| Compound | Space group | Case | expt. | Method | Calculated minimum direct band gap [eV] |
|---|---|---|---|---|---|
| wurtzite GeC | P63mc | at 4.5 GPa | - | r2SCAN+D3(BJ) | 3.543 |
| Cd2HfPbO6 | I4/m | - | - | vdW-DF-cx | 0.764 |
| Ga3AlAs3Sb | Amm2 | - | - | PBEsol | 0.231 |
| ZnLa2TiO6 | R-3 | - | ZnLa2TiO6 (P21/c): band gap = 3.9 eV (powder, diffuse reflectance) | r2SCAN | 3.732 |
| WMoTe4 | P-6m2 | ε_biax = +3% in the (0001) plane, all other strains zero | - | LDA | 0.661 |
| zinc-blende boron phosphide | - | - | BP (F-43m): smallest direct gap = 4.25 eV (film, photo- and electroreflectance) | GW (G₀W₀@PBE) | 4.341 |
| PbZrO2Se | P4/mmm | - | - | SCAN | 1.285 |
| PZT 50/50 | P4/mmm | at p = 5 GPa | - | r2SCAN | 2.718 |
| Hg2ClI | I4mm | +3% uniaxial strain along [110] | - | GW (G₀W₀@PBE) | 3.714 |
| CdHgBr4 | P-4m2 | +0.75% biaxial strain in the (001) plane | - | PBE+D3(BJ) | 1.685 |
| titanium orthosilicate | I41md | (100) plane strained biaxially by -0.75% | - | LDA | 1.427 |
| bismuth monobromide | C2/m | in the BiI lattice | - | r2SCAN+D3(BJ) | 0.831 |
| Cd3S2Se | I-4m2 | - | - | LDA | 0.623 |
| Mg5Se2Te3 | C2/m | under +2.25% shear between [100] and [010] | - | PBE0 | 2.255 |
| yttrium niobate | Cmmm | at p = 7.5 GPa | YNbO4 (C2/c) at ambient pressure: optical gap = 4.4 eV (luminescence excitation spectrum) | r2SCAN | 2.931 |
| Zn4SSe3 | Pm | - | - | PBE0@PBE | 3.299 |